First-principles data

formula  symmetry  case  lab value  method  remark  calculated E_gap [eV]
Ca2Al3 (100)  Fdd2, #43  10.1 Å film  -  DFT (r2SCAN)  -  0.0
Li2O  P42/mnm  (001) surface, 13.8 Å film  bulk Li2O (Fm-3m): band gap = 8.0 eV (single crystal)  hybrid DFT (HSE06)  -  4.5
In2Sn5 (010)  Immm, #71  11.2 Å film  -  HSE12  -  0.0
CaPtAs (110)  Pmc21, #26  3.9 Å film  bulk CaPtAs (I41md): band gap = 0 eV (a metal, no gap)  hybrid DFT (HSE06)  -  0.9
BaCdAsF  P4/nmm  (100) surface, 6.6 Å film  -  hybrid DFT (HSE06)  -  1.2
Cu2GaFeS4  C2  -  -  DFT (PBEsol)  doubtful: it relaxed to a cell whose proportions differ from the given one's by over 8%  0.0
MgPd2Cu  -  (110) film, about 11 Å thick, with Au for the outermost Cu  -  hybrid DFT (HSE06)  -  0.0
ordered Hg0.4Zn0.6Se0.6S0.2Te0.2  Pm, #6  -  -  OFR2  -  0.0
Ti2N2O  Cmc21  (010) surface, 6.0 Å film  -  N12-SX  -  3.4
Ti4VGe3 (101)  I4/mcm, #140  6.6 Å film  -  hybrid DFT (HSE06)  -  0.0
YbAsO4  I41/amd  -  -  r2SCAN0  4f levels left out  7.2
Co2Pt2Cu (010)  Imm2, #44  3.6 Å film  -  hybrid DFT (HSE06)  -  0.0
CaPd2Sn  Pmmn  (100) surface, 11.4 Å film  -  DFT (PBEsol)  -  0.0
Ba6NiAu  P-31c  -  -  DFT (PBEsol)  -  0.0
PbTe2  Pnnm  -  -  hybrid DFT (HSE06)  -  0.7
ordered Al1.25Ga0.75NP  P1, #1  -  -  evGW0@PBEsol  -  1.2
ordered GeSe0.5Te0.5 (010)  Cm, #8  4.0 Å film  -  LAK  -  1.1
LaNbO4  Cmc21  -  LaNbO4 (monoclinic fergusonite, C2/c): band gap = 4.35 eV (powder, UV-vis diffuse reflectance)  hybrid DFT (HSE06)  -  4.5
BaScAuTe3 (110)  Cmcm, #63  4.2 Å film  -  hybrid DFT (HSE06)  doubtful: the cells may differ in a second way, such as a distortion that only some of them made, so their differences needn't come from the stated change  1.3
La5As4S  I4/mmm  (110) surface, 6.1 Å film  -  hybrid DFT (HSE06)  -  0.0
VNiGe (010)  P21/m, #11  10.1 Å film  -  DFT (LDA)  -  0.0
Hf4MnRh3 (110)  P4/mmm, #123  9.1 Å film  -  DFT (PBEsol)  -  0.0
TiNb5W2Co4  I4/mmm  -  -  r2SCAN+rVV10  -  0.0
Zn2GaPN4 (100)  I-4, #82  8.9 Å film  -  HSEsol  -  1.8
stannite Cu2HgGeTe4  I-42m  (100) surface, 9.2 Å film  -  hybrid DFT (HSE06)  -  0.4
Ca2ZnNAs  P21/m, #11  -  -  hybrid DFT (HSE06)  -  1.5
Ta5Rh4Pd (101)  P4/mmm, #123  11.2 Å film  -  HSE03  -  0.0
HfCuZn (10-10)  P-62m, #189  11.7 Å film  -  hybrid DFT (HSE06)  -  0.0
Al3PAs2 (100)  I-4m2, #119  7.9 Å film  -  hybrid DFT (HSE06)  -  1.8
Y3NiIn3Sn2  P-62m, #189  -  -  hybrid DFT (HSE06)  -  0.0
KNa2P (010)  Pmmn, #59  9.6 Å film  -  HSE12  -  1.1
Sc3PtZn3Si2  P-62m, #189  -  -  hybrid DFT (HSE06)  -  0.0